Computed values

r²SCAN predicts that Ga$_2$Mg$_5$ (Ibam, no. 72) has a bulk resistivity at room temperature of 17.0 μΩ·cm.

Experimentally, SnPd2Y (Fm-3m) has a resistivity of 70.45 μΩ cm (polycrystal, 300 K, ac van der Pauw four-probe). PBEsol + spin-orbit coupling predicts that Heusler SnPd$_2$Y has a bulk resistivity at room temperature of 94.0 μΩ·cm.

r²SCAN gives Ta3W (Immm) a bulk resistivity at room temperature of 12.0 μΩ·cm.

Experiment gives ZrSi2 (Cmcm) a resistivity of 35 μΩ cm. r²SCAN gives ZrSi$_2$ (Pnma, no. 62) a bulk resistivity at room temperature of 29.0 μΩ·cm.

r²SCAN predicts that Cd$_2$Au$_4$Ca (I4/mmm, no. 139) has a bulk resistivity at room temperature of 14.0 μΩ·cm.

r²SCAN gives Ti4Ga3Al (Pmmm) a bulk resistivity at room temperature of 16.0 μΩ·cm.

r²SCAN gives Sn$_2$Al$_2$Sr$_2$Ba (Immm, no. 71) a bulk resistivity at room temperature of 82.0 μΩ·cm.

r²SCAN gives BaIrAl2 (Cmcm) a bulk resistivity at room temperature of 30.0 μΩ·cm.

PBEsol + spin-orbit coupling gives 1T-Ta2CS2 (P-3m1) a bulk resistivity at room temperature of 46.0 μΩ·cm.

PBEsol + spin-orbit coupling gives PdLaSb$_2$ (P4/nmm, no. 129) a bulk resistivity at room temperature of 110.0 μΩ·cm.

r²SCAN predicts that Al$_4$CoY$_2$Ge$_2$ (I4/mmm, no. 139) has a bulk resistivity at room temperature of 21.0 μΩ·cm.

r²SCAN gives L11 CuPt a bulk resistivity at room temperature of 3.4 μΩ·cm.

r²SCAN gives Ga$_7$Ni$_3$ (Im$\bar{3}$m, no. 229) a bulk resistivity at room temperature of 15.0 μΩ·cm.

r²SCAN gives Rh$_3$Li (Imm2, no. 44) a bulk resistivity at room temperature of 11.0 μΩ·cm.

PBEsol + spin-orbit coupling predicts that L21 InAu$_2$Y has a bulk resistivity at room temperature of 26.0 μΩ·cm.

r²SCAN gives eta-Al$_2$NiTi$_3$O a bulk resistivity at room temperature of 130.0 μΩ·cm.

r²SCAN gives SrAl2 (Imma) a bulk resistivity at room temperature of 28.0 μΩ·cm.

GGA-PBEsol predicts that half-Heusler IrMnSb has a bulk resistivity at room temperature of 48.0 μΩ·cm.

PBEsol + spin-orbit coupling predicts that HfTiN2 (R-3m) has a bulk resistivity at room temperature of 17.0 μΩ·cm.

When SnAs (Fm-3m) is measured, the resistivity is 50 μΩ cm (298 K). PBEsol + spin-orbit coupling predicts that rock-salt SnAs has a bulk resistivity at room temperature of 7.7 μΩ·cm.

Experiment gives SnAg3 (Cu3Ti type (oP8), Pmmn) a resistivity of 12.5 μΩ cm. PBEsol + spin-orbit coupling gives SnAg$_3$ (Imm2, no. 44) a bulk resistivity at room temperature of 7.8 μΩ·cm.

r²SCAN gives GaPdTb (Pnma, no. 62) a bulk resistivity at room temperature of 48.0 μΩ·cm.

r²SCAN gives TmPtIn (P-62m) a bulk resistivity at room temperature of 39.0 μΩ·cm.

r²SCAN predicts that Zn$_3$Ni$_2$Ca$_2$ (C2/m, no. 12) has a bulk resistivity at room temperature of 18.0 μΩ·cm.